Hf₃RuN₄ (space group R-3m) was studied in PET-OMat-S (machine-learned potential) (remark: without LO-TO splitting), where its highest-frequency Γ mode without LO–TO splitting equals 560 cm⁻¹.
CdZn3S2Te2 (space group Cmm2) (+0.5% uniaxial strain along [001]) was studied in DFT (PBE), where its theoretical E_gap equals 0.62 eV.
TiNbCo₄ (space group R-3m) (+2.25% [1-100]/[0001] shear strain) was studied in DFT (PBEsol), where its density of states N(E) averaged over approximately E_F ± 0.4 eV equals 1.415 states/eV per atom, its E(ε) − E(0) equals 2.144 meV/atom and its τ_shear equals 2.524 GPa.
AlB2-type HfB₂ was studied in DFT-LDA, where its average volume per atom equals 9.5 Å3/atom. Experiment gives it a volume of 9.90 Å³/atom (diffraction).
HfSiO₄ (space group P2₁) was studied in DFT (PBEsol), where its theoretical E_gap equals 3.54 eV. As measured, HfSiO4 (amorphous) has a band gap of 6.0 eV.
BaNiSnTe₄ (space group I-4) was studied in PET-OMat-S (machine-learned potential), where its average volume per atom equals 32.5 Å3/atom.
Within DFT (PBEsol), Ni₄InBi (space group P-6m2) is found to have a density of states N(E) averaged over approximately E_F ± 0.2 eV of 0.716 states/eV per atom.
IrIn (space group Pm-3m) (+3% biaxial strain in the (001) plane) was studied in r2SCAN meta-GGA, where its density of states N(E) averaged over approximately E_F ± 0.2 eV equals 0.560 states/eV per atom and its avg. Fermi velocity v_F equals 3.895 10⁵ m/s.
HfZrGe₂O₈ (space group C222) was studied in DFT (PBE), where its heat of formation equals -2.47 eV atom⁻¹.
Pb₂ZrHfO₆ (space group P4mm) was studied in BLYP, where its m_h* (harmonic average over directions) equals 0.738 m_0.
InGaSeTe (space group P-3m1) was studied in MACE-MPA-0+D3(BJ) (machine-learned potential), where its stiffness matrix element C44 equals 8.08 GPa and its isotropic Poisson ratio (VRH) equals 0.270.
Within MACE-MPA-0 (machine-learned potential), CsPbI₂Br (space group Pmmm) (P21/m before relaxation) is found to have an E − E(Pmmm) of 0.00 meV/atom.
Al8BSi5 (space group R-3m) was studied in DFT (PBEsol), where its density of states N(E) averaged over approximately E_F ± 0.4 eV equals 0.295 states/eV per atom.
Fe2CoPd (space group P4/mmm) (-3% biaxial strain in the (001) plane) was studied in DFT (PBE), where its density of states N(E) averaged over approximately E_F ± 0.2 eV equals 0.863 states/eV per atom, its avg. Fermi velocity v_F equals 3.120 10⁵ m/s, its spin polarization near the Fermi level equals -62.45 %, its maximum spin magnetic moment on a single atom equals 2.840 μB, its E(ε) − E(0) equals 14.32 meV/atom and its mean in-plane normal stress in the tension-positive convention equals -5.618 GPa.
CrTaS4 (space group P-6m2) (+3% biaxial strain in the (0001) plane) was studied in rev-vdW-DF2, where its lattice parameter a equals 3.287 Å, its c lattice constant equals 11.91 Å, its density equals 5.378 g/cm³, its mean nearest-neighbour distance equals 2.415 Å, its shortest bond length from Cr to its first coordination sphere equals 2.360 Å and its longest center-to-vertex distance in the Cr coordination polyhedron equals 2.360 Å.
Ba₂TiSnO₆ (space group Pmm2) (ε_[001] = +0.8%, uniaxial) was studied in DFT (PBE) (remark: doubtful), where its m_h* (harmonic average over directions) equals 1.176 m_0.
CuTaO₃ (space group R-3c) (under 6 GPa pressure) was studied in DFT-LDA, where its theoretical E_gap equals 0.85 eV. When CuTaO3 (R-3c) at ambient pressure is measured, the band gap is 2.23 eV (powder, diffuse reflectance).
Bi2ScFeO6 (space group Cm) was studied in DFT (PBE), where its magnetic moment per atom equals 0.50 μ_B/atom.
Within DFT (PBE), ordered Ta₀.₅Nb₀.₅C (space group R-3m) is found to have a density of states N(E) averaged over approximately E_F ± 0.2 eV of 0.337 states/eV per atom and an avg. Fermi velocity v_F of 7.640 10⁵ m/s.
Within PBE+D3, Te (space group C2/m) (remark: doubtful: it relaxed to a cell whose proportions differ from the given one's by over 8%) is found to have an average volume per atom of 32.5 Å3/atom. Experiment gives Te (P3221) a volume of 33.77 Å³/atom (diffraction).
Within PBE+U, SrMn₂As₂O₈ (space group R-3) is found to have a magnetic moment per atom of 0.00 μ_B/atom.
wurtzite AlN (space group P63mc) (-2.4% uniaxial strain along [11-20]) was studied in r²SCAN+D3(BJ), where its electron band mass equals 0.31 m_0.
Within DFT (PBEsol), Sr2FeMoO6 (space group Fm-3m) (at 4.5 GPa) is found to have a magnetic moment per atom of 0.40 μ_B/atom. Experimentally, Sr2FeMoO6 (I4/m) at ambient pressure has a saturation moment per atom of 0.345 μB (polycrystal, 8 K, SQUID magnetometry).
Within MACE-MPA-0 (machine-learned potential), AuAgSb (space group P4/nmm) is found to have a wavenumber of the lowest-lying optical phonon at the Brillouin zone centre (negative if imaginary) of 44.40 cm⁻¹.